Calculated properties

| crystal | symmetry | system | observed | theory | V/N [Å^3/atom] |
|---|---|---|---|---|---|
| Ni2 O1 Se1 | Fmmm, orthorhombic | - | - | PET-MAD-S 1.6 (machine-learned potential) | 13.7 |
| ordered In0.5Al0.5As0.75Sb0.25 | R3m, rhombohedral | - | - | GFN1-xTB (tight binding) | 25.2 |
| Ge1 Pt3 Si2 Ti3 | Imm2, orthorhombic | - | - | HSE12s | 16.8 |
| Mn1 Ti3 | Immm, orthorhombic | external pressure of 3 GPa | - | BEEF-vdW | 14.9 |
| Mg1 O1 | I4/m, tetragonal | - | Mg1 O1 (Fm-3m): volume = 9.35 Å³/atom (300 K, diffraction) | B3LYP | 14.2 |
| Br1 Cl5 Ge1 Rb2 | I4mm, tetragonal | - | - | B3PW91 | 31.0 |
| Cd1 F6 Ir1 | R-3, rhombohedral | - | - | HSE | 15.2 |
| MgP4O8 | P-1 | - | - | r2SCAN+D3(BJ)-ATM | 12.9 |
| GeSi3O8 | C2/m | - | - | rigid-ion Morse (force field) | 8.6 |
| Cr1 O6 Pb2 Sb1 | C2/m, monoclinic | - | - | optPBE-vdW | 13.0 |
| Y3ZnCu2 | P4/mmm | - | - | HSE12 | 22.0 |
| NbPd2 | Immm | -3% biaxial strain in the (100) plane | - | GGA-PBEsol | 14.9 |
| Se1 Sn1 Te3 Zr1 | P3m1, trigonal | - | - | rVV10 | 31.2 |
| brookite TiO2 | - | uniaxially strained by +1.6% along [001] | unstrained TiO2 (Pbca): volume = 10.72 Å³/atom (diffraction) | GFN1-xTB (tight binding) | 9.7 |
| Au1 Os1 Ru1 Sc3 | I4/mmm, tetragonal | - | - | PET-OMAD-S (machine-learned potential) | 16.8 |
| NbAs | I41md | +2.4% biaxial strain in the (100) plane | unstrained NbAs (I41md): volume = 17.39 Å³/atom (diffraction) | GGA-PBEsol | 17.6 |